ScTiGa2O6 (R3) / DFT-PBE / calculated bandgap energy 0.00 eV
zinc-blende ZnO, (111) plane strained biaxially by +2%, remaining dimensions unchanged / DFT (LDA) / calculated bandgap energy 0.48 eV [observed: unstrained ZnO (zinc blende, F-43m): band gap = 3.27 eV]
Pb2CaMoO6 (Fm-3m), using the Ba2CaMoO6 cell parameters / HSE06@PBE / calculated bandgap energy 3.44 eV
YScInN3 (C2/m), C2/m ordering, 57% unlike pairs / DFT-PBEsol / calculated bandgap energy 1.15 eV
CrFePd6 (I4mm) / DFT (LDA) / calculated bandgap energy 0.00 eV
Mg2Cd2SeTe3 (Cm), -0.8% uniaxial deformation along [001] / DFT-PBEsol / calculated bandgap energy 1.24 eV
spinel zinc thiochromite (Fd-3m), -0.5% uniaxial deformation along [001] / PBE0 / calculated bandgap energy 2.37 eV
TiMoGe2 (P-6m2), +1.6% (0001) biaxial strain / rSCAN / calculated bandgap energy 0.00 eV
W4SSe7 (P3m1), +1.2% biaxial strain in the (0001) plane / PBE0@PBE (remark: doubtful: the step to a band edge, which was taken from another method's bands, may not hold here) / calculated bandgap energy 1.79 eV
SnSi2O6 (C2) / DFT (LDA) / calculated bandgap energy 3.25 eV
Nb3Co8Al (R3m) / DFT-r2SCAN / calculated bandgap energy 0.00 eV
InScO3 (C2/m), at p = 2.5 GPa / DFT-PBEsol / calculated bandgap energy 2.94 eV
HfZr2TaN4 (P3m1), -1.5% biaxial strain in the (0001) plane / DFT-PBE / calculated bandgap energy 0.00 eV
HgCd2S2Se (P3m1) / DFT-HSE06 / calculated bandgap energy 1.15 eV
Cd6SeTe5 (Cm) / HSEsol / calculated bandgap energy 1.33 eV
LiICl2 (R-3m) / GW (G₀W₀@LDA) / calculated bandgap energy 3.67 eV
Eu2OTe (R-3m), uniaxial ε_[11-20] = +2.4%, ε⊥ = 0 / DFT-PBE / calculated bandgap energy 0.00 eV
Sc2Ge2Te5 (P-3m1), at p = 6 GPa / PBEsol0 / calculated bandgap energy 1.14 eV
Mo3SnS8 (Imm2), +2.25% (010) biaxial strain / PBE+D3(BJ) / calculated bandgap energy 0.00 eV
Sr2FeTaO6 (P4/mmm), uniaxial ε_[100] = +1.6%, ε⊥ = 0 / DFT-r2SCAN / calculated bandgap energy 0.00 eV [observed: Sr2FeTaO6 (alloy, Pnma): band gap = 2.08 eV (nanostructure, diffuse reflectance)]
Ag3In4 (I4/mmm) / WC / calculated bandgap energy 0.00 eV
CdHg5Te6 (C2), +1% (001) biaxial strain / HSE06@PBE / calculated bandgap energy 1.06 eV
RhPtCd4 (I4/mmm) / DFT-PBE / calculated bandgap energy 0.00 eV
CrMn2GaN (P4/mmm), -3% (001) biaxial strain / DFT (LDA) / calculated bandgap energy 0.00 eV